DFT results

compound & space group & theory & remark & result & measured \\
\hline
Ba2MnS3 & Pnma, #62 & DFT-r2SCAN & - & magnetization M 0.00 μB/atom & - \\
Cd2Sn2Sb3P & C2 & r2SCAN+rVV10 & the crystal is unstable & energy required to release solid cadmium 0.09 eV per Cd atom & - \\
La12Co6Pb & Im-3, #204 & r2SCAN+DMFT at 600 K with a fixed double counting, paramagnetic & - & band gap of the paramagnetic state from DMFT 0.0 eV; DMFT quasiparticle mass enhancement m*/m_b 1.18; γ_DMFT per f.u. 19.5 mJ/(mol K²); max. local √⟨m_z²⟩ (DMFT) 1.40 μB; DMFT long-time local moment along one axis in the paramagnetic state, maximum over sites 0.12 μB & - \\
X2-lutetium orthosilicate & - & DFT-r2SCAN & - & compression modulus 110 GPa & bulk modulus = 113 GPa (polycrystal, 295 K, impulse excitation) \\
KLiBeH4 & Pnma, #62 & DFT-r2SCAN & - & magnetization M 0.00 μB/atom & - \\
Ta4ZnB & P4/mcc, #124 & DFT-r2SCAN & - & magnetization M 0.00 μB/atom & - \\
Cu2HgGeTe2Se2(100) surface & C2, #5 & r2SCAN+rVV10 & - & γ_surf 0.44 J/m^2 & - \\
RaCoF6 & R-3m & r2SCAN+U & - & magnetization M 0.00 μB/atom & - \\
HfCuSi(112) surface & Pnma, #62 & DFT-r2SCAN & - & electron work function 4.32 eV & - \\
TlAgCdTe3 & Cm & r2SCAN+rVV10 & - & V/N 34.7 Å3/atom & - \\
ErCoAl & Amm2, #38 & DFT-r2SCAN & - & rigidity modulus 48 GPa; elastic modulus (E) 123 GPa & - \\
A15 Ti3Pt & - & OFR2 & - & formation energy per atom -0.67 eV atom⁻¹ & - \\